## Al7P2As3Bi2 (R3m), biaxially strained by -0.8% in the (0001) plane
PBEsol results
average volume per atom: 24.1 Å³ per atom

## MnPt4Fe5 (P4/mmm)
MACE-MPA-0 (machine-learned potential) results
average volume per atom: 13.5 Å³ per atom

## Ca3HfMn2O9 (P-3m1)
r2SCAN results
average volume per atom: 11.3 Å³ per atom

## Pt2SnS3Se3 (P3m1), biaxially strained by -2.4% in the (0001) plane
r2SCAN+D3(BJ)-ATM results
average volume per atom: 21.4 Å³ per atom

## Al2Ga2B3As7 (R3m), biaxially strained by +3% in the (0001) plane
PBEsol results
average volume per atom: 19.6 Å³ per atom

## Nb2In (I4/mmm)
PET-OMAD-S (machine-learned potential) results
average volume per atom: 18.9 Å³ per atom

## InBN2 (R3m)
PET-OMAD-S (machine-learned potential) results
average volume per atom: 10.5 Å³ per atom

## In2GaN3 (Immm)
PET-MAD-S 1.6 (machine-learned potential) results
average volume per atom: 11.6 Å³ per atom

## Pt2Ta3ZrGe4 (P1), ordered, space group P1, 44% unlike pairs
PBEsol results
average volume per atom: 16.5 Å³ per atom

## PbCd2SSe2 (Imm2)
r2SCAN results
average volume per atom: 31.0 Å³ per atom

## 3R-NbS2 (R3m), under 2 GPa
r2SCAN+D3(BJ) results
average volume per atom: 18.6 Å³ per atom

## MoF6 (Pnma), -0.75% uniaxial strain along [001]
PET-OMat-S+D3(BJ) (machine-learned potential) results
average volume per atom: 14.8 Å³ per atom
experiment: unstrained MoF6 (Pnma): volume = 14.16 Å³/atom (diffraction)

## AlGaZn2La (Imm2), under 2 GPa
r2SCAN results
average volume per atom: 19.1 Å³ per atom

## Al2CuCo3 (P3m1), under 1.5 GPa
EAM (force field) results
remark: doubtful: it relaxed to a cell whose proportions differ from the given one's by over 8%
average volume per atom: 12.7 Å³ per atom

## GeBi2Te4 (R-3m), uniaxially strained by -3.6% along [11-20]
rVV10 results
average volume per atom: 33.5 Å³ per atom
experiment: unstrained GeBi2Te4 (R-3m): volume = 29.61 Å³/atom (diffraction)

## SnIn4Se8 (R3m)
r2SCAN results
average volume per atom: 27.4 Å³ per atom

## AlCo2Ge (Fm-3m)
PET-OMat-S (machine-learned potential) results
average volume per atom: 11.9 Å³ per atom

## CoCuLuBaO5 (P4mm)
MACE-MPA-0 (machine-learned potential) results
average volume per atom: 13.1 Å³ per atom

## In2SnGeGa2Se6 (Amm2), +0.75% biaxial strain in the (001) plane
r2SCAN results
average volume per atom: 24.0 Å³ per atom

## TiPt3TeSe7 (Cm)
r2SCAN+D3(BJ) results
average volume per atom: 22.6 Å³ per atom

## Ca2BiNbO6 (C2/m), -2% uniaxial strain along [010]
HSE06 results
average volume per atom: 13.7 Å³ per atom

## RbAlAsH (P63mc)
LDA results
average volume per atom: 22.1 Å³ per atom

## SrCd4Ge3 (P4/mmm)
SevenNet-0 (machine-learned potential) results
average volume per atom: 24.6 Å³ per atom

## Pd4PtFe5 (Cmmm)
MACE-MPA-0 (machine-learned potential) results
average volume per atom: 14.0 Å³ per atom

## AlBrI2 (P-1), under 8 GPa
BEEF-vdW results
average volume per atom: 28.1 Å³ per atom

## Ag4Cu4Ir (I4/mmm)
r2SCAN results
average volume per atom: 14.4 Å³ per atom

## PbTlI2Br (Pmmm), under 1 GPa
r2SCAN results
average volume per atom: 40.9 Å³ per atom

## Cd2Cu2Ba2Te5 (P1)
SevenNet-l3i5 (machine-learned potential) results
average volume per atom: 32.7 Å³ per atom

## SnNi6Mn (P4/mmm)
PBEsol results
average volume per atom: 11.6 Å³ per atom

## NbNiSi (Imma)
PBEsol results
average volume per atom: 12.8 Å³ per atom

## hcp Cd
optB88-vdW results
remark: doubtful: it relaxed to a cell whose proportions differ from the given one's by over 8%
average volume per atom: 22.0 Å³ per atom
experiment: volume = 21.59 Å³/atom (diffraction)

## WTiCs2N4 (I-4)
WC results
average volume per atom: 19.8 Å³ per atom